[HSE06] sodium disulfide (P-1): calculated energy band gap = 2.92 eV
[r2SCAN+SOC] Y3N2 (R-3m), lattice parameters set to Sc3N2 values: calculated energy band gap = 0.00 eV
[SCAN0] cadmium titanate (R3c): calculated energy band gap = 5.17 eV [experiment: CdTiO3 (phase not stated): band gap = 2.8 eV]
[HSE12] V5FeRu2 (Cmmm): calculated energy band gap = 0.00 eV
[DD-RSH-CAM] scheelite-type scandium vanadate, (110) in-plane biaxial strain of +2%: calculated energy band gap = 4.89 eV [experiment: unstrained ScVO4 (I41/amd): optical gap = 3.49 eV (77 K, lowest band of the luminescence excitation spectrum)]
[HSE06] WRu (P4/nmm): calculated energy band gap = 0.00 eV [experiment: WRu (phase not stated): band gap = 0 eV (a metal, no gap)]
[HSE12s] ordered Sc0.75Ga0.25N (I4/mmm): calculated energy band gap = 1.80 eV
[HISS] ScIrCo4 (F-43m): calculated energy band gap = 0.00 eV
[GW (G0W0@PBE)] β-lithium antimonide, (001) in-plane biaxial strain of +3%: calculated energy band gap = 1.19 eV [experiment: unstrained Li3Sb (β, Fm-3m): band gap = 1.25 eV]
[r²SCAN] Nb2TiAu2 (I4/mmm): calculated energy band gap = 0.00 eV
[r²SCAN] Pb2HfNbO6 (R3m): calculated energy band gap = 0.00 eV
[r²SCAN] Ba2Lu2O5 (Ima2): calculated energy band gap = 2.61 eV
[DD-PBE0+SOC] Sr6HfO8 (Fm-3m): calculated energy band gap = 6.24 eV
[MN12-SX] CaAuAs (P-6m2), uniaxially strained by +3% along [1-100]: calculated energy band gap = 0.00 eV
[r²SCAN] SrMn2H6 (P6/mmm): calculated energy band gap = 0.00 eV
[r²SCAN] HfV2Rh9 (P-3m1), +1.6% biaxial strain in the (0001) plane, other dimensions held: calculated energy band gap = 0.00 eV